First-principles data

When AgAlSb4O12 (P2/m) is calculated with LDA (remark: doubtful), the electronic density of states near the Fermi level (within about 0.4 eV) is 0.078 states/eV per atom.
We ran PBEsol on the (100) surface of GeSi2C2Sn (Imm2) (6.2 Å film) and found that its WF is 4.7 eV.
When Li3TlTe3 (Pm-3m) is calculated with PET-MAD-S 1.6 (machine-learned potential), the incompressibility is 27 GPa.
When the (11-20) facet of ordered Ga0.5Al0.5P0.5Sb0.5 (P3m1) (4.1 Å film) is calculated with CHGNet 0.3.0 (machine-learned potential), the surface energy γ is 0.3 J m⁻².
When the (0001) facet of tellurium-I (13.9 Å film) is calculated with HSE06, the WF is 4.8 eV. Experimentally, Te (P3121) has a work function of 4.95 eV.
When hafnium substituting for tantalum (site 2 of 2) in TiTa2NbC4 (P2/m) (25% Hf) is calculated with r²SCAN, the electronic density of states near the Fermi level (within about 0.4 eV) is 0.298 states/eV per atom.
We ran PBE on the (110) surface of zinc-blende SiGe (F-43m) (11.9 Å film, hydrogen-capped) and found that its z_max − z_min of the non-H nuclei in the slab is 9.851 Å and its minimum pair distance r_min (H atoms omitted) is 2.409 Å.
When a two-dimensional structure of ScGeBiTe4 (R3m) (1 layer) is calculated with HSE06 (remark: doubtful), the ionization potential (IP) is 6.1 eV.
When CuAu-I-type GaSb0.5As0.5 is calculated with LDA, the ρ is 5.605 g/cm3, the average nearest-neighbor distance is 2.501 Å, the average distance from Sb to its 4 nearest neighbors is 2.589 Å and the average distance from As to its 4 nearest neighbors is 2.471 Å.
When neutral silicon on the germanium site (site 2 of 2) in SnZrGe2Si2N8 (Pm) (28-atom cell, from the pure elements) is calculated with PBE, the formation energy is -2.2 eV.
When the (001) surface of GeSnO4 (P21/c) (7.7 Å film) is calculated with r2SCAN+D3(BJ)-ATM (remark: doubtful: it includes the strain energy of another functional's geometry), the surface energy γ is 1.8 J m⁻².
When the (001) facet of IrPd2NiGe2 (P-4m2) (19.3 Å film) is calculated with PBEsol, the WF is 4.8 eV.
We ran PBEsol on the (110) facet of Ta3MoCo2 (Fmm2) (6.4 Å film) and found that its WF is 4.5 eV.
We ran PET-MAD-S 1.6 (machine-learned potential) on Zr3CN (R3c) and found that its formation energy is -1.3 eV per atom.
When lithium aluminum ditelluride (I-42d) is calculated with GW (G0W0 from PBE), the computed electronic band gap is 3.2 eV.
When a neutral O vacancy (site 3 of 3) in a sheet of HfZrO3Te (24-atom cell) is calculated with HSE06@PBE (remark: doubtful), the computed largest energy gap near the Fermi level is 1.164 eV.
We ran PET-OMat-S (machine-learned potential) on the (11-20) surface of Y3In2N5 (R-3m) (3.4 Å film) and found that its surface energy γ is 1.4 J m⁻².
When vanadium substituting for titanium in ordered PbZr0.5Ti0.5O3 (P4mm) (1 in 4) is calculated with LDA, the total spin moment m_s of the cell is 1 μB.
We ran BLYP on MoRu (P-6m2) and found that its electronic density of states near the Fermi level (within about 0.2 eV) is 0.912 states/eV per atom and its Fermi velocity averaged over the Fermi surface is 5.254 10⁵ m/s.
We ran PBEsol on the (010) facet of MoGeSi (P21/m) (6.8 Å film) and found that its electronic density of states near the Fermi level (within about 0.2 eV) is 0.368 states/eV per atom.
When the (010) surface of Li2HfO3 (C2/c) (4.5 Å film) is calculated with rSCAN, the ionization potential (IP) is 5.1 eV.
We ran PBE on the (010) facet of In5GaAs6 (Cm) (19.5 Å film) and found that its electron affinity χ is 4.5 eV.
When Pt2AgCu4Al3 (Cm) is calculated with PBE, the electronic density of states near the Fermi level (within about 0.2 eV) is 0.393 states/eV per atom.
We ran PBEsol on the (11-20) facet of wurtzite indium monoarsenide (P63mc) (10.7 Å film) and found that its surface energy γ is 0.5 J m⁻². As measured, InAs (F-43m) has a surface energy of 0.43 J/m² (single crystal, (110) face, indentation).